* ScV5 intermetallic [#65], using the ScMo5 cell parameters: LDA density of states within about 0.2 eV of the Fermi level 1.608 states/eV per atom
* scandium hafnium titanium carbide ScHfTi2C4 [#10]: MS2 density of states within about 0.2 eV of the Fermi level 0.282 states/eV per atom
* cadmium platinum tin oxide CdPtSn2O6 [#65], 3 GPa: PBEsol density of states within about 0.2 eV of the Fermi level 0.071 states/eV per atom
* hafnium vanadium carbide Hf3VC4 [#139], using the Hf3TaC4 cell parameters: PBEsol density of states within about 0.2 eV of the Fermi level 0.375 states/eV per atom
* WRu2Zn [Fm-3m], at 10 GPa: PBEsol density of states within about 0.2 eV of the Fermi level 0.153 states/eV per atom, mean Fermi velocity 5.393 10⁵ m/s
* RuPd5 intermetallic [#189]: N12 density of states within about 0.2 eV of the Fermi level 1.995 states/eV per atom
* scandium indium sulfide Sc2InS [#166]: SOGGA density of states within about 0.2 eV of the Fermi level 0.472 states/eV per atom, mean Fermi velocity 4.383 10⁵ m/s
* MoSi2-type Au2Al [I4/mmm]: optB88-vdW density of states within about 0.2 eV of the Fermi level 0.237 states/eV per atom, mean Fermi velocity 11.73 10⁵ m/s
* bcc potassium, under biaxial strain of +1% in the (001) plane: optPBE-vdW density of states within about 0.2 eV of the Fermi level 0.745 states/eV per atom, mean Fermi velocity 8.250 10⁵ m/s, Drude plasma energy (mean over directions) 4.215 eV, Drude plasma energy (in the basal plane) 4.216 eV, Drude plasma energy (along c) 4.214 eV, resistivity times mean free path, ρλ (mean over directions) 21.89 10⁻¹⁶ Ω m² [experimental value: unstrained K (Im-3m): plasma energy 3.84 eV (300 K, extrapolated from infrared, Drude fit from infrared); unstrained K (bcc, Im-3m): plasma energy 3.72 eV (optical)]
* Ti3Rh intermetallic [#225]: HSEsol (remark: not the ground state) density of states within about 0.2 eV of the Fermi level 0.351 states/eV per atom, spin polarisation near the Fermi level -56.19 %, shear modulus (Hill average) 78.65 GPa, Young's modulus (Hill average) 203.5 GPa, elastic constant C11 298.8 GPa, elastic constant C12 97.47 GPa
* Ti4SiSn [C2/m], on the lattice of Ti4AlSn: r2SCAN-L density of states within about 0.2 eV of the Fermi level 0.865 states/eV per atom
* rhodium copper silicide Rh2CuSi [#225]: r2SCAN-L density of states within about 0.2 eV of the Fermi level 0.388 states/eV per atom, mean Fermi velocity 5.168 10⁵ m/s
* RuNi3Al4 [Im-3m]: rMS-RPBEl density of states within about 0.2 eV of the Fermi level 0.470 states/eV per atom
* tantalum titanium silicide TaTiSi [#69], using the HfTiSi cell parameters: HSE06 density of states within about 0.2 eV of the Fermi level 0.547 states/eV per atom
* Mg2Hg2S3Te [#65]: PBEsol density of states within about 0.2 eV of the Fermi level 0.231 states/eV per atom, shear modulus (Hill average) 28.04 GPa, Young's modulus (Hill average) 74.42 GPa, Poisson's ratio (Hill average) 0.327, longitudinal speed of sound in a polycrystal 4.061 km/s, transverse speed of sound in a polycrystal 2.058 km/s
* Cr3N2 [R-3m], -1.6% uniaxial strain along [1-100]: LDA density of states within about 0.2 eV of the Fermi level 0.766 states/eV per atom
* LaAuZn2 [R3m]: LDA (VWN) density of states within about 0.2 eV of the Fermi level 0.901 states/eV per atom, mean Fermi velocity 3.629 10⁵ m/s
* tantalum palladium germanide TaPdGe [#186]: r2SCAN density of states within about 0.2 eV of the Fermi level 0.582 states/eV per atom, Drude plasma energy (mean over directions) 2.834 eV, Drude plasma energy (in the basal plane) 2.172 eV, Drude plasma energy (along c) 3.828 eV, resistivity times mean free path, ρλ (mean over directions) 20.31 10⁻¹⁶ Ω m², resistivity times mean free path, ρλ (in the basal plane) 31.83 10⁻¹⁶ Ω m²
* V5Mo2 intermetallic [#139]: LDA density of states within about 0.2 eV of the Fermi level 1.216 states/eV per atom
* calcium ruthenium copper silicide CaRuCuSi2 [#119]: LDA density of states within about 0.2 eV of the Fermi level 0.539 states/eV per atom
* L21 ScCo2Sn: r2SCAN+SOC density of states within about 0.2 eV of the Fermi level 0.374 states/eV per atom, largest spin moment on one atom 0.855 μB, largest orbital moment on one atom, in size 0.025 μB [experimental value: ordered moment 0.55 μB (for Co, magnetization at 5 K)]
* ScCoPdIn intermetallic [#216]: HSE06 density of states within about 0.2 eV of the Fermi level 0.318 states/eV per atom, spin polarisation near the Fermi level 17.14 %, shear modulus (Hill average) 57.22 GPa, Young's modulus (Hill average) 146.6 GPa, largest spin moment on one atom 1.844 μB, Poisson's ratio (Hill average) 0.281
* molybdenum disilicide [#123], using the FeSi2 cell parameters: LDA density of states within about 0.2 eV of the Fermi level 0.644 states/eV per atom, mean Fermi velocity 3.925 10⁵ m/s
* MnPtCu2 [I4/mmm], +4.5% uniaxial strain along [110]: MGGAC density of states within about 0.2 eV of the Fermi level 0.340 states/eV per atom, mean Fermi velocity 7.272 10⁵ m/s, spin polarisation near the Fermi level -28.95 %, largest spin moment on one atom 4.105 μB
* TiP-type zirconium monoarsenide, 5 GPa: r2SCAN density of states within about 0.2 eV of the Fermi level 0.302 states/eV per atom
* SrAgCuZn [R3m]: HSEsol density of states within about 0.2 eV of the Fermi level 0.384 states/eV per atom, mean Fermi velocity 8.531 10⁵ m/s
* Ag2Cu3Zn intermetallic [#123]: LDA density of states within about 0.2 eV of the Fermi level 0.286 states/eV per atom
* titanium zinc indium nitride Ti4ZnInN2 [#187]: optB88-vdW density of states within about 0.2 eV of the Fermi level 0.502 states/eV per atom
* palladium trifluoride [#167], +5.4% shear deformation between [1-100] and [11-20]: HSE06 density of states within about 0.2 eV of the Fermi level 0.334 states/eV per atom
* ZrPdNiGa intermetallic [#216], using the ZrPdNiSn cell parameters: HSE06 (remark: doubtful: the cells may be in different spin or electronic states, so their differences needn't come from the stated change) density of states within about 0.2 eV of the Fermi level 0.536 states/eV per atom
* titanium zinc germanide TiZn2Ge [#123]: LDA density of states within about 0.2 eV of the Fermi level 0.311 states/eV per atom, mean Fermi velocity 6.241 10⁵ m/s
* niobium germanide Nb7Ge [#200]: PBEsol density of states within about 0.2 eV of the Fermi level 0.877 states/eV per atom, shear modulus (Hill average) 71.23 GPa, Young's modulus (Hill average) 189.3 GPa, elastic constant C11 283.3 GPa, elastic constant C12 134.6 GPa, elastic constant C44 69.22 GPa